Computed values

[PW91] GePb7 (P-43m) (remark: without LO-TO splitting): highest-frequency Γ mode without LO–TO splitting = 154 1/cm
[MACE-MPA-0 (machine-learned potential)] Al2NiTi (I4/mmm) (remark: without LO-TO splitting): highest-frequency Γ mode without LO–TO splitting = 333 1/cm
[MACE-MPA-0 (machine-learned potential)] Sr2HgB2O6 (R-3m) (remark: without LO-TO splitting): highest-frequency Γ mode without LO–TO splitting = 1150 1/cm
[PET-OMat-S (machine-learned potential)] PtSi4Ti3 (Pm) (remark: without LO-TO splitting): highest-frequency Γ mode without LO–TO splitting = 439 1/cm
[DFT-PBE] In2GaSb3 (P3m1) (remark: without LO-TO splitting): highest-frequency Γ mode without LO–TO splitting = 193 1/cm
[SevenNet-l3i5 (machine-learned potential)] C2In2Mn3Re3 (P4mm) (remark: not the ground state; without LO-TO splitting): highest-frequency Γ mode without LO–TO splitting = 962 1/cm
[DFT-PBEsol] FeLiN (P63mc), under uniaxial strain of +0.75% in the [0001] direction (remark: without LO-TO splitting): highest-frequency Γ mode without LO–TO splitting = 749 1/cm
[MACE-MPA-0 (machine-learned potential)] ordered Ta0.25Nb0.75P (C2) (remark: without LO-TO splitting): highest-frequency Γ mode without LO–TO splitting = 293 1/cm
[Tersoff (force field)] GeSi11 (Pmm2), +1% uniaxial strain along [010] (remark: without LO-TO splitting): highest-frequency Γ mode without LO–TO splitting = 530 1/cm
[DFT-PBE] Ge2O6TiZr (Pmm2) (remark: without LO-TO splitting): highest-frequency Γ mode without LO–TO splitting = 824 1/cm
[DFT-PBEsol] 3C-CSi, (110) plane strained biaxially by +1.5% (remark: without LO-TO splitting): highest-frequency Γ mode without LO–TO splitting = 774 1/cm [measured: unstrained CSi (3C (zinc blende), F-43m): highest zone-centre phonon 797.5 cm⁻¹ (292 K, FTIR reflectance)]
[CHGNet 0.3.0 (machine-learned potential)] ordered GeS0.5Se0.5, 2D form, uniaxial ΔL/L_0 = +1% along the in-plane direction orthogonal to a shortest lattice vector (remark: doubtful: it relaxed to a cell whose proportions differ from the given one's by over 8%; without LO-TO splitting): highest-frequency Γ mode without LO–TO splitting = 227 1/cm